Simulation summary

Experiment gives MgZn2O3 (alloy, P63mc) a band gap of 3.99 eV (film, optical transmission). Within PBEsol, a V_O^{0} center (next to 6 Zn) in MgZn2O3 (P-3m1, trigonal) (24-atom supercell) is found to have a calculated largest spacing between adjacent energy levels near the Fermi level of 1.254 eV and a calculated E_gap (HOMO-LUMO) of 1.254 eV.

Sn3GeSi2 (Cm, monoclinic) was studied in B1WC, where its calculated largest spacing between adjacent energy levels near the Fermi level equals 0.839 eV and its calculated E_gap (HOMO-LUMO) equals 0.839 eV.

As measured, ScNbO4 (P2/c) has a band gap of 4.8 eV (monoclinic wolframite-type, powder, UV-vis diffuse reflectance). Within PBEsol+U, wolframite-type scandium niobate (P2/c, monoclinic) is found to have a calculated largest spacing between adjacent energy levels near the Fermi level of 3.514 eV and a calculated E_gap (HOMO-LUMO) of 3.514 eV.

Co substituting for Zn in LiNbO3-type ZnGeO3 (R3c) (1 in 8) was studied in DD-r2SCANH, where its calculated largest spacing between adjacent energy levels near the Fermi level equals 3.874 eV, its calculated E_gap (HOMO-LUMO) equals 3.874 eV, its net spin magnetic moment per cell equals 3 μ_B and its maximum atom-resolved spin moment equals 2.683 μ_B.

Within HSE06, a V_Sr^{0} center (16-fold site) in Li4Sr3Si2N6 (C2/m, monoclinic) (45-atom supercell) is found to have a calculated largest spacing between adjacent energy levels near the Fermi level of 2.740 eV, a calculated E_gap (HOMO-LUMO) of 0.373 eV, a net spin magnetic moment per cell of 2 μ_B and a maximum atom-resolved spin moment of 0.264 μ_B.

Within PBEsol+D3, Mg3CdSn2O8 (Imm2, orthorhombic) is found to have a calculated largest spacing between adjacent energy levels near the Fermi level of 2.037 eV and a calculated E_gap (HOMO-LUMO) of 2.037 eV.

Within r2SCAN, Zn substituting for As (site 2 of 2) in a sheet of As2S2Se (1 in 8) is found to have a calculated largest spacing between adjacent energy levels near the Fermi level of 1.855 eV and a calculated E_gap (HOMO-LUMO) of 0.286 eV.

Within DD-PBE0, a Sb_P center in Be2GeSiP4 (I-4, tetragonal) (1/16 substitution) is found to have a calculated largest spacing between adjacent energy levels near the Fermi level of 1.158 eV and a calculated E_gap (HOMO-LUMO) of 1.158 eV.